crystal & symmetry & theory & remark & result & measured \\
\hline
Sc$_{5}$MoN$_{6}$ & C2/m & r2SCAN meta-GGA & - & largest atomic magnetic moment 1.17 Bohr magnetons; μ$_{0M}$ 0.00 T; absolute value of the spin polarization at E$_{F}$ 0.00 %; lowest energy among non-FM spin configurations, referenced to FM -69 meV per magnetic atom & - \\
Ba$_{2}$CrVO$_{6}$ & P6$_{3}$/mmc & r2SCAN+U & - & largest atomic magnetic moment 2.26 Bohr magnetons; μ$_{0M}$ 0.00 T; lowest energy among non-FM spin configurations, referenced to FM -60 meV per magnetic atom & - \\
Nd$_{6}$TaO$_{12}$ & P-1 & r2SCAN meta-GGA & 4f moments left out & largest atomic magnetic moment 0.43 Bohr magnetons & - \\
trirutile cobalt antimonate & - & r2SCAN meta-GGA & - & largest atomic magnetic moment 2.56 Bohr magnetons; μ$_{0M}$ 0.00 T; lowest energy among non-FM spin configurations, referenced to FM -6 meV per magnetic atom & ordered moment 3.3 μB (for Co, give or take 0.2, extrapolated to 0 K, by neutron diffraction) \\
Gd2NiAs2 & P63/mmc & DFT (PBEsol) & the magnetic order is undecided & largest atomic magnetic moment 6.93 Bohr magnetons; μ$_{0M}$ 1.60 T; absolute value of the spin polarization at E$_{F}$ 31 %; lowest energy among non-FM spin configurations, referenced to FM 0.0 meV per magnetic atom & - \\
LuTiO3 & Pnma & r2SCAN+U & - & largest atomic magnetic moment 0.68 Bohr magnetons; μ$_{0M}$ 0.21 T; lowest energy among non-FM spin configurations, referenced to FM 4 meV per magnetic atom & - \\
CsMn2V2O7Cl & Pma2 & r2SCAN+U & - & largest atomic magnetic moment 4.14 Bohr magnetons; μ$_{0M}$ 0.00 T; lowest energy among non-FM spin configurations, referenced to FM -15 meV per magnetic atom & - \\
Bi$_{2}$MnSe$_{4}$ (manganese bismuth selenide) & C2/m & r2SCAN+rVV10 & - & largest atomic magnetic moment 4.38 Bohr magnetons; μ$_{0M}$ 0.00 T; lowest energy among non-FM spin configurations, referenced to FM -14 meV per magnetic atom & ordered moment 3.45 μB (single crystal, for Mn, 4.2 K, single-crystal neutron diffraction) \\
FeTaSe$_{3}$ & P2$_{1}$/m & r2SCAN+rVV10 & - & largest atomic magnetic moment 2.70 Bohr magnetons; μ$_{0M}$ 0.00 T; absolute value of the spin polarization at E$_{F}$ 0.00 %; lowest energy among non-FM spin configurations, referenced to FM -140 meV per magnetic atom & - \\
Sc$_{5}$ZrCo$_{4}$ & P4/mmm & r2SCAN meta-GGA & - & largest atomic magnetic moment 1.23 Bohr magnetons; μ$_{0M}$ 0.00 T; absolute value of the spin polarization at E$_{F}$ 0.00 %; lowest energy among non-FM spin configurations, referenced to FM -5 meV per magnetic atom & - \\
In$_{3}$WO$_{7}$ & Cmcm & HSE06 hybrid DFT & the magnetic order is undecided & largest atomic magnetic moment 0.25 Bohr magnetons; μ$_{0M}$ 0.00 T; lowest energy among non-FM spin configurations, referenced to FM -11 meV per magnetic atom & - \\
PtAlO4 & I41md & PBE0 & - & largest atomic magnetic moment 0.31 Bohr magnetons; μ$_{0M}$ 0.20 T; lowest energy among non-FM spin configurations, referenced to FM 26 meV per magnetic atom & - \\
ZrNbBe2 & Amm2 & r2SCAN meta-GGA & - & largest atomic magnetic moment 0.33 Bohr magnetons; μ$_{0M}$ 0.00 T; absolute value of the spin polarization at E$_{F}$ 0.00 %; lowest energy among non-FM spin configurations, referenced to FM -6 meV per magnetic atom & - \\
ThCo$_{2}$Ga$_{3}$ & P6/mmm & r2SCAN meta-GGA & - & largest atomic magnetic moment 0.93 Bohr magnetons; μ$_{0M}$ 0.21 T; absolute value of the spin polarization at E$_{F}$ 31 %; lowest energy among non-FM spin configurations, referenced to FM 12 meV per magnetic atom & - \\
YTiB₄ & Cmmm & r2SCAN meta-GGA & - & largest atomic magnetic moment 0.26 Bohr magnetons; μ$_{0M}$ 0.09 T; absolute value of the spin polarization at E$_{F}$ 31 %; lowest energy among non-FM spin configurations, referenced to FM 6 meV per magnetic atom & - \\
MnVO$_{4}$ & C2/c & r2SCANh & - & largest atomic magnetic moment 3.28 Bohr magnetons; μ$_{0M}$ 0.00 T; lowest energy among non-FM spin configurations, referenced to FM -6 meV per magnetic atom & - \\
La$_{11}$V$_{4}$O$_{26}$ & P-1 & r2SCAN meta-GGA & the magnetic order is undecided & largest atomic magnetic moment 0.36 Bohr magnetons; μ$_{0M}$ 0.02 T; lowest energy among non-FM spin configurations, referenced to FM 0.0 meV per magnetic atom & - \\
Cs2MnS2 & Ibam & r2SCAN meta-GGA & - & largest atomic magnetic moment 4.11 Bohr magnetons; μ$_{0M}$ 0.00 T; lowest energy among non-FM spin configurations, referenced to FM -149 meV per magnetic atom & - \\
BiMnVO$_{5}$ & P-1 & r2SCAN+U & - & largest atomic magnetic moment 4.16 Bohr magnetons; μ$_{0M}$ 0.00 T; lowest energy among non-FM spin configurations, referenced to FM -1 meV per magnetic atom & - \\
Mn14FeGa & Cmmm & r2SCAN meta-GGA & - & largest atomic magnetic moment 3.83 Bohr magnetons; μ$_{0M}$ 0.40 T; absolute value of the spin polarization at E$_{F}$ 18 % & - \\
EuTb$_{2}$S$_{4}$ & I-42d & r2SCAN meta-GGA & 4f moments left out; the magnetic order is undecided & largest atomic magnetic moment 6.76 Bohr magnetons; μ$_{0M}$ 0.54 T; lowest energy among non-FM spin configurations, referenced to FM 0.0 meV per magnetic atom & - \\
Zr$_{4}$AsTe$_{5}$ & P3m1 & r2SCAN+rVV10 & the magnetic order is undecided & largest atomic magnetic moment 0.35 Bohr magnetons; μ$_{0M}$ 0.00 T; absolute value of the spin polarization at E$_{F}$ 0.00 %; lowest energy among non-FM spin configurations, referenced to FM 0.0 meV per magnetic atom & - \\
La$_{2}$AlTe & Cmcm & r2SCAN+rVV10 & the magnetic order is undecided & largest atomic magnetic moment 0.06 Bohr magnetons; μ$_{0M}$ 0.02 T; absolute value of the spin polarization at E$_{F}$ 13 % & - \\
Li2Mn2Si2O7 & Ama2 & r2SCAN+U+rVV10 & - & largest atomic magnetic moment 3.99 Bohr magnetons; μ$_{0M}$ 0.00 T; lowest energy among non-FM spin configurations, referenced to FM -18 meV per magnetic atom & - \\
CoPd$_{2}$ & Immm & r2SCAN meta-GGA & - & largest atomic magnetic moment 2.28 Bohr magnetons; μ$_{0M}$ 0.77 T; absolute value of the spin polarization at E$_{F}$ 59 %; lowest energy among non-FM spin configurations, referenced to FM 70 meV per magnetic atom & - \\
Gd$_{3}$InO$_{6}$ & R-3 & r2SCAN meta-GGA & - & largest atomic magnetic moment 6.85 Bohr magnetons; μ$_{0M}$ 0.00 T; lowest energy among non-FM spin configurations, referenced to FM -4 meV per magnetic atom & - \\
MnSiO$_{3}$ (manganese metasilicate) & C2/c & r2SCAN+U & - & largest atomic magnetic moment 4.24 Bohr magnetons; μ$_{0M}$ 0.00 T; lowest energy among non-FM spin configurations, referenced to FM -13 meV per magnetic atom & - \\
HfVSi & I4/mmm & r2SCAN meta-GGA & the magnetic order is undecided & largest atomic magnetic moment 0.64 Bohr magnetons; μ$_{0M}$ 0.00 T; absolute value of the spin polarization at E$_{F}$ 0.00 %; lowest energy among non-FM spin configurations, referenced to FM -3 meV per magnetic atom & - \\
Fe$_{3}$Al$_{8}$ & C2/c & r2SCAN+rVV10 & - & largest atomic magnetic moment 1.13 Bohr magnetons; μ$_{0M}$ 0.00 T; absolute value of the spin polarization at E$_{F}$ 0.00 %; lowest energy among non-FM spin configurations, referenced to FM -26 meV per magnetic atom & - \\
TiAu2 & I4/mmm & DFT (PBEsol) & - & largest atomic magnetic moment 0.35 Bohr magnetons; μ$_{0M}$ 0.00 T; absolute value of the spin polarization at E$_{F}$ 0.00 %; lowest energy among non-FM spin configurations, referenced to FM -7 meV per magnetic atom & - \\
Ta3MoS8 & Cm & r2SCAN+rVV10 & - & largest atomic magnetic moment 0.32 Bohr magnetons; μ$_{0M}$ 0.00 T; absolute value of the spin polarization at E$_{F}$ 0.00 %; lowest energy among non-FM spin configurations, referenced to FM -33 meV per magnetic atom & - \\
RaY2NiO5 & Immm & r2SCAN meta-GGA & - & largest atomic magnetic moment 1.54 Bohr magnetons; μ$_{0M}$ 0.00 T; lowest energy among non-FM spin configurations, referenced to FM -83 meV per magnetic atom & - \\